Ga2SeTe2 in Cc | HSE06 | calculated maximum bandgap in the neighbourhood of the Fermi energy 2.021 eV | calculated E_LUMO − E_HOMO 2.021 eV [measured: Ga2SeTe2 (defect zincblende with ordered vacancy planes, F-43m): band gap 1.22 eV (optical transmission and reflectance)]
lanthanum orthoarsenate (LaAsO4) in I4_1/a, germanium substituting for arsenic (GeAs), substituted fraction x = 1/4 | r2SCAN+rVV10 | calculated maximum bandgap in the neighbourhood of the Fermi energy 4.776 eV | calculated E_LUMO − E_HOMO 0.000 eV
ZnCdMg2O4 in I-42m | HSEsol | calculated maximum bandgap in the neighbourhood of the Fermi energy 2.915 eV | calculated E_LUMO − E_HOMO 2.915 eV
CoKRb2H6 in Fm-3m, strontium substituting for rubidium (SrRb), substituted fraction x = 1/8 | HLE16 | calculated maximum bandgap in the neighbourhood of the Fermi energy 2.135 eV | calculated E_LUMO − E_HOMO 0.000 eV
indium orthovanadate-I, tellurium substituting for indium (Te_{In}) (site 1 of 2), Te doping level: 25% | HSE06 | calculated maximum bandgap in the neighbourhood of the Fermi energy 1.742 eV | calculated E_LUMO − E_HOMO 1.742 eV | total spin moment per cell 1 μ_B | highest spin moment of any atom 0.175 μ_B
GaCuZrS3 in Cmcm | r2SCAN | calculated maximum bandgap in the neighbourhood of the Fermi energy 0.802 eV | calculated E_LUMO − E_HOMO 0.802 eV
Zn6MgO7 in R3m, neutral oxygen vacancy (VO) (site 5 of 7), 42-atom supercell | DD-PBE0 | calculated maximum bandgap in the neighbourhood of the Fermi energy 2.700 eV | calculated E_LUMO − E_HOMO 2.700 eV
kesterite CZGeS, nickel substituting for germanium (NiGe), substituted fraction x = 1/5 | PBEsol | calculated maximum bandgap in the neighbourhood of the Fermi energy 0.225 eV | calculated E_LUMO − E_HOMO 0.000 eV [measured: undoped Cu2ZnGeS4 (I-4): band gap 2.07 eV (300 K, optical transmission)]
Zn5CdSeTe5 in Cm, neutral tellurium vacancy (VTe) (site 2 of 5), 36-atom supercell | WC | calculated maximum bandgap in the neighbourhood of the Fermi energy 1.275 eV | calculated E_LUMO − E_HOMO 1.275 eV
ordered WS1.5Te0.5, selenium substituting for sulfur (SeS) (site 2 of 3) in a sheet, Se doping level: 16.7% | r2SCAN | calculated maximum bandgap in the neighbourhood of the Fermi energy 1.562 eV | calculated E_LUMO − E_HOMO 1.562 eV
Sr3GeSe4 in Pmn2_1 | HISS | calculated maximum bandgap in the neighbourhood of the Fermi energy 2.834 eV | calculated E_LUMO − E_HOMO 2.834 eV
Al2Cs2P2O9 in P-1, neutral phosphorus vacancy (VP), 45-atom supercell | r2SCAN | calculated maximum bandgap in the neighbourhood of the Fermi energy 2.863 eV | calculated E_LUMO − E_HOMO 1.468 eV
MnHgC4N4Se4 in P1, S substituting for Se, 1 in 8 | PBEsol (remark: doubtful: it relaxed to a cell whose proportions differ from the given one's by over 8%) | calculated maximum bandgap in the neighbourhood of the Fermi energy 1.646 eV | calculated E_LUMO − E_HOMO 1.646 eV
zirconium triselenide (ZrSe3) in P2_1/m | revM11 | calculated maximum bandgap in the neighbourhood of the Fermi energy 6.069 eV | calculated E_LUMO − E_HOMO 6.069 eV [measured: band gap 1.1 eV (single crystal, 295 K, optical absorption)]
Sb6S4Te5, neutral Sb vacancy (site 5 of 6) in a sheet, 30-atom cell | HSE06 | calculated maximum bandgap in the neighbourhood of the Fermi energy 0.735 eV | calculated E_LUMO − E_HOMO 0.000 eV
PtCuF6 in P-1, vanadium substituting for platinum, substituted fraction x = 1/6 | HSE06 (remark: doubtful: the result may owe much to the strain of another method's geometry) | calculated maximum bandgap in the neighbourhood of the Fermi energy 1.764 eV | calculated E_LUMO − E_HOMO 1.330 eV
ZnCdMgO3 in P6_3mc, neutral zinc on the magnesium site (ZnMg), 48-atom supercell | RS-DDH | calculated maximum bandgap in the neighbourhood of the Fermi energy 2.638 eV | calculated E_LUMO − E_HOMO 2.638 eV
ilmenite-type nickel titanium oxide, bismuth substituting for titanium (BiTi), Bi doping level: 12.5% | HSE06 (remark: not the ground state) | calculated maximum bandgap in the neighbourhood of the Fermi energy 1.691 eV | calculated E_LUMO − E_HOMO 1.131 eV | total spin moment per cell 15 μ_B | highest spin moment of any atom 1.719 μ_B
indium gallium zinc oxide (InGaZnO4) in R3m, chromium substituting for indium (CrIn), substituted fraction x = 1/4 | PBEsol (remark: doubtful) | calculated maximum bandgap in the neighbourhood of the Fermi energy 0.914 eV [measured: undoped InGaZnO4 (R-3m): band gap 3.27 eV (powder, optical gap)]
Gd4Sr3O9 in R3 | DD-r2SCANH | calculated maximum bandgap in the neighbourhood of the Fermi energy 5.497 eV | calculated E_LUMO − E_HOMO 5.497 eV | highest spin moment of any atom 6.944 μ_B
SnGe2Te3 in P3m1, antimony substituting for tellurium (SbTe) (site 3 of 3), Sb doping level: 8.33% | HSE06 | calculated maximum bandgap in the neighbourhood of the Fermi energy 0.302 eV | calculated E_LUMO − E_HOMO 0.000 eV
AlIn4P4Sb in Imm2, neutral antimony on the phosphorus site (SbP) (site 4 of 4), 30-atom supercell | HSE06 | calculated maximum bandgap in the neighbourhood of the Fermi energy 1.017 eV | calculated E_LUMO − E_HOMO 1.017 eV
TcCa2LiH6 in Fm-3m, molybdenum substituting for technetium (MoTc), substituted fraction x = 1/4 | HSE06 (remark: doubtful) | calculated maximum bandgap in the neighbourhood of the Fermi energy 1.367 eV
Pb2SrCs2Se4 in C2/m | SCAN+rVV10 | calculated maximum bandgap in the neighbourhood of the Fermi energy 1.284 eV | calculated E_LUMO − E_HOMO 1.284 eV
MnBiNbO5 in P1, Sb substituting for Bi, 1 in 4 | HSEsol | calculated maximum bandgap in the neighbourhood of the Fermi energy 3.834 eV | calculated E_LUMO − E_HOMO 3.834 eV | total spin moment per cell 0.000 μ_B | highest spin moment of any atom 4.375 μ_B
ordered Cd0.5Hg0.5Te in P3m1, gold substituting for mercury (AuHg) (site 2 of 2), substituted fraction x = 1/8 | HSE06 | calculated maximum bandgap in the neighbourhood of the Fermi energy 0.422 eV | calculated E_LUMO − E_HOMO 0.000 eV
Zn2Sr2Sb2O in P6_3/mmc | rVV10 | calculated maximum bandgap in the neighbourhood of the Fermi energy 0.576 eV | calculated E_LUMO − E_HOMO 0.576 eV
GaIn2N3 in C222_1, neutral gallium interstitial (Ga_{i}), 24-atom supercell | AK13 | calculated maximum bandgap in the neighbourhood of the Fermi energy 0.336 eV | calculated E_LUMO − E_HOMO 0.000 eV
Ba2F2BrI in P4mm, sulfur substituting for bromine (SBr), substituted fraction x = 1/4 | HISS (remark: doubtful) | calculated maximum bandgap in the neighbourhood of the Fermi energy 2.811 eV
NbCs2OCl5 in I4mm, bromine substituting for chlorine (BrCl) (site 1 of 2), substituted fraction x = 1/20 | M05 | calculated maximum bandgap in the neighbourhood of the Fermi energy 4.038 eV | calculated E_LUMO − E_HOMO 4.038 eV
wurtzite indium monophosphide in P6_3mc, tellurium substituting for indium (TeIn), substituted fraction x = 1/24 | CAM-B3LYP | calculated maximum bandgap in the neighbourhood of the Fermi energy 2.973 eV | calculated E_LUMO − E_HOMO 2.973 eV | total spin moment per cell 1 μ_B | highest spin moment of any atom 0.362 μ_B [measured: InP (P63mc): band gap 1.42 eV (nanostructure, 300 K, photoluminescence)]
Ga8Te4Se3S in P1 | OFR2 | calculated maximum bandgap in the neighbourhood of the Fermi energy 0.276 eV | calculated E_LUMO − E_HOMO 0.276 eV